DFT results

| formula | space group | system | experimental value | functional | remark | result |
|---|---|---|---|---|---|---|
| ScSiO | R-3m | on the lattice of YSiO | - | r²SCAN | doubtful: the gap is so narrow that the bands may be inverted | conduction-band effective mass 0.85 m_0 |
| Cd3ZnSSe3 | P3m1 | +1.5% uniaxial strain along [1-100] | - | HSE06 | - | calculated lowest direct bandgap 1.535 eV; E_strain 0.746 meV/atom; uniaxial stress (tension positive) 0.687 GPa |
| NaReO4 | I41/amd | - | - | MACE-MPA-0 (machine-learned potential) | without LO-TO splitting | highest-frequency Γ mode without LO–TO splitting 971 cm^-1 |
| BaLaFeHfO6 | I-4 | - | - | PBEsol+DMFT | not the ground state | largest persistent d-electron local moment in the paramagnet 4.708 Bohr magnetons; maximum instantaneous local moment of a d shell 4.734 Bohr magnetons |
| CeSF | P4/nmm | +0.75% biaxial strain in the (001) plane | unstrained CeSF (P4/nmm): volume = 18.58 Å³/atom (diffraction) | PBEsol | - | volume per atom 17.5 A^3/atom |
| TiCrN | P4/nmm | - | - | AM05 | - | mean density of states in a window of roughly ±0.2 eV centred on EF 0.585 states/eV per atom |
| Sn2LaTaO6 | R-3 | - | - | HSE06 | - | calculated band gap 3.50 eV |
| VCu3 | P63/mmc | - | - | PBEsol | not the ground state | B0 164 GPa |
| Hf3GeN | Cmcm | -0.8% biaxial strain in the (100) plane | - | r²SCAN | - | d_max from N to its first coordination shell 2.286 Å; (100) out-of-plane strain 0.757 % |
| KBa2BiO5 | Immm | - | - | SG4 | - | conduction-band effective mass 0.75 m_0 |
| Ti10ON | P-1 | +1% uniaxial strain along [001] | - | HSE06 | - | volume per atom 14.8 A^3/atom |
| Sr3TiFe2O9 | P4/mmm | - | - | SevenNet-l3i5 (machine-learned potential) | - | volume per atom 12.1 A^3/atom |